DFT results

[SevenNet-l3i5 (machine-learned potential)] Ni8Sn (I4/mmm), +1.5% biaxial strain in the (001) plane: volume per atom = 11.9 Å^3/atom
[DFT-r2SCAN] GeO4Sr2 (P21/m): unit cell dimension a = 5.731 Å, cell parameter along the b axis = 5.859 Å, lattice parameter c = 6.950 Å, volumetric mass density = 4.703 g/cc, average nearest-neighbor distance = 1.964 Å, conventional unit-cell parameter β = 109.3 deg
[DFT-PBEsol] LuMgNS (P4/mmm) (remark: doubtful: the k-mesh, or the interpolation on it, may be too coarse): mean clamped-ion dielectric constant = 8.976
[EAM (force field)] NiPdPt8 (P4/m): min. optical phonon freq. at Γ (imag. as negative) = 79.69 cm-1
[DFT-r2SCAN] ZrNi2Si2 (I4/mmm): unit cell dimension a = 3.751 Å, lattice parameter c = 9.642 Å, volumetric mass density = 6.484 g/cc, average nearest-neighbor distance = 2.381 Å [measured: a = 3.75, c = 9.68 Å (diffraction)]
[PET-OMAD-S (machine-learned potential)] MgAg2Cu (I4/mmm), +2.4% biaxial strain in the (110) plane (remark: without LO-TO splitting): ω_max(Γ) = 253 cm-1
[DFT (LDA)] Au2GaY2 (Cmmm) (remark: without LO-TO splitting): ω_max(Γ) = 203 cm-1
[DFT-r2SCAN] Ir3Nb (Pm-3m), +2.25% biaxial strain in the (001) plane, other dimensions held: density of states N(E) averaged over approximately EF ± 0.2 eV = 0.372 states/eV per atom, mean Fermi speed = 6.194 10⁵ m/s, strain energy = 34.57 meV atom⁻¹, average in-plane normal stress (+ tensile, − compressive) = 15.65 GPa
[PET-OMAD-S (machine-learned potential)] Zn3Al2 (I4/mmm): compression modulus = 83 GPa
[DFT-HSE06] Nb2TaV2 (Cm): calculated VBM–CBM gap = 0.00 eV
[v2-sregTM] ordered TaW0.5Mo0.5Se4 (P3m1): calculated VBM–CBM gap = 0.00 eV
[DFT-r2SCAN] AlO4Os (P21/c): calculated VBM–CBM gap = 0.00 eV